r2SCAN+rVV10 gives Sc5Pt4Ga in P4/mmm, tetragonal (remark: doubtful: it includes the strain energy of another functional's geometry) a formation enthalpy of -1.19 eV per atom. DD-PBE0 gives LiGaCl3Br in P1, triclinic a calculated smallest valence-to-conduction band gap at the same k-point of 7.559 eV. HSE06 predicts that LiAgB2S4 in I-4 has a formation enthalpy of -0.60 eV per atom. rVV10 predicts that ordered RePtSe2.5Te1.5 in P3m1, trigonal has a density ρ of 8.988 g/cm3, a nearest-neighbor distance averaged over all atoms of 2.635 Å, a lattice constant a of 3.813 Å, a unit-cell parameter c of 22.60 Å and a mean Re-site bond distance (CN = 6) of 2.677 Å. PBEsol predicts that Ni2Cu2Zn in R-3m, rhombohedral has a bulk modulus K of 173 GPa. HSE06 predicts that Mn7Fe2O6 in C2/m, monoclinic has a calculated bandgap of 0.00 eV. PBEsol gives CoNi in Pmma, orthorhombic (P = 20 GPa) a magnetic moment of 1.14 μB/atom. In the lab, CoNi (alloy, Fm-3m) at ambient pressure shows a saturation moment per atom of 1.235 μB (magnetic induction). PBEsol gives BeCdSiO4 in I-4, tetragonal an electron effective mass of 0.41 m0.